formula & symmetry & observed & functional & remark & result \\
\hline
LaSe2 (lanthanum diselenide) & P2_1/c & - & hybrid DFT (HSE06) & - & computed smallest direct band-gap energy E_g,dir 1.24 eV \\
MgBe2N2 & P-3m1 & - & hybrid DFT (HSE06) & - & computed smallest direct band-gap energy E_g,dir 6.63 eV; ρ 3.11 g/cm^3; energy relative to the most stable decomposition products -96 meV/atom \\
LiYRhSb & F-43m & - & DFT (r2SCAN) & - & computed smallest direct band-gap energy E_g,dir 1.16 eV \\
Ba2PbTeO6 & R-3 & - & hybrid DFT (HSE06) & - & computed smallest direct band-gap energy E_g,dir 4.15 eV; ρ 7.24 g/cm^3; energy relative to the most stable decomposition products -13 meV/atom \\
CsSb(BO3)2 & R-3c & - & DFT (r2SCAN) & - & computed smallest direct band-gap energy E_g,dir 4.76 eV \\
NaAgBr2 & Pmmn & - & hybrid DFT (HSE06) & - & computed smallest direct band-gap energy E_g,dir 3.65 eV \\
In2TeSe & R3m & - & hybrid DFT (HSE06) & - & computed smallest direct band-gap energy E_g,dir 0.93 eV \\
KSrBi & P6_3/mmc & - & hybrid DFT (HSE06) & - & computed smallest direct band-gap energy E_g,dir 0.27 eV \\
NaLaCdO3 & Imm2 & - & hybrid DFT (HSE06) & - & computed smallest direct band-gap energy E_g,dir 3.67 eV; ρ 6.10 g/cm^3; energy relative to the most stable decomposition products 29 meV/atom \\
LiCaBiSe3 & Cm & - & hybrid DFT (HSE06) & - & computed smallest direct band-gap energy E_g,dir 1.50 eV \\
Sr2PbO4-type dicadmium stannate & - & - & hybrid DFT (HSE06) & - & computed smallest direct band-gap energy E_g,dir 2.10 eV \\
BiMgO2Br & Cmcm & - & hybrid DFT (HSE06) & - & computed smallest direct band-gap energy E_g,dir 4.72 eV; ρ 6.18 g/cm^3; energy relative to the most stable decomposition products 102 meV/atom \\
CaBi2Sb2O9 & Fmm2 & - & hybrid DFT (HSE06) & - & computed smallest direct band-gap energy E_g,dir 2.86 eV \\
BiSBr (bismuth thiobromide) & P4/nmm & BiSBr (Pnma): smallest direct gap 2.03 eV (film, photothermal deflection spectroscopy) & hybrid DFT (HSE06) & - & computed smallest direct band-gap energy E_g,dir 1.26 eV \\
Nb3SeI7 & P3m1 & - & hybrid DFT (HSE06) & - & computed smallest direct band-gap energy E_g,dir 1.20 eV \\
YBi2O4Cl & P4/mmm & - & DFT (r2SCAN) & - & computed smallest direct band-gap energy E_g,dir 2.16 eV \\
Cs2NaSc3Hf2S10 & Cm & - & hybrid DFT (HSE06) & - & computed smallest direct band-gap energy E_g,dir 2.93 eV; bandgap calculated with spin–orbit coupling (SOC) 2.55 eV \\
RbGeCl3 (rubidium germanium trichloride) & P2_13 & RbGeCl3 (P21/m): optical gap 3.9 eV (powder, UV-visible absorption edge) & hybrid DFT (HSE06) & - & computed smallest direct band-gap energy E_g,dir 4.69 eV \\
NaSH & R3m & - & hybrid DFT (HSE06) & - & computed smallest direct band-gap energy E_g,dir 4.51 eV \\
ilmenite-type lithium metatantalate & R-3 & LiTaO3 (R3c): smallest direct gap 4.9 eV (298 K) & hybrid DFT (HSE06) & - & computed smallest direct band-gap energy E_g,dir 6.11 eV \\
CaWN3 & P1 & - & hybrid DFT (HSE06) & - & computed smallest direct band-gap energy E_g,dir 2.02 eV; bandgap calculated with spin–orbit coupling (SOC) 1.78 eV \\
LiSr2NF2 & Immm & - & hybrid DFT (HSE06) & - & computed smallest direct band-gap energy E_g,dir 2.21 eV \\
AgCuI2 & P-4m2 & - & hybrid DFT (HSE06) & - & computed smallest direct band-gap energy E_g,dir 2.42 eV \\
NaZnP & P6_3/mmc & - & hybrid DFT (HSE06) & - & computed smallest direct band-gap energy E_g,dir 1.86 eV; ρ 3.26 g/cm^3 \\
Rb2ZrBr6 & Fm-3m & - & hybrid DFT (HSE06) & - & computed smallest direct band-gap energy E_g,dir 3.76 eV \\
Li5BiO5 & P-1 & - & hybrid DFT (HSE06) & - & computed smallest direct band-gap energy E_g,dir 3.48 eV; ρ 4.70 g/cm^3 \\
NaTa(BO3)2 & R-3 & - & hybrid DFT (HSE06) & - & computed smallest direct band-gap energy E_g,dir 6.05 eV; ρ 4.78 g/cm^3; energy relative to the most stable decomposition products 21 meV/atom \\
SnWO4 (tin(II) tungstate) & Cc & SnWO4 (β, P213): optical gap 2.91 eV (powder, microcubes) & hybrid DFT (HSE06) & - & computed smallest direct band-gap energy E_g,dir 2.00 eV; ρ 7.28 g/cm^3; energy relative to the most stable decomposition products 14 meV/atom \\
ordered GaSb0.2P0.8 & Cm & - & hybrid DFT (HSE06) & - & computed smallest direct band-gap energy E_g,dir 1.55 eV; ρ 4.51 g/cm^3; energy relative to the most stable decomposition products 39 meV/atom \\
Tl2PbW2O8 & R-3m & - & hybrid DFT (HSE06) & - & computed smallest direct band-gap energy E_g,dir 4.57 eV \\
Na2(NO3)Br & Pnma & - & hybrid DFT (HSE06) & - & computed smallest direct band-gap energy E_g,dir 4.78 eV \\
CsTmS2 & P63/mmc & - & hybrid DFT (HSE06) & 4f levels left out & computed smallest direct band-gap energy E_g,dir 3.87 eV \\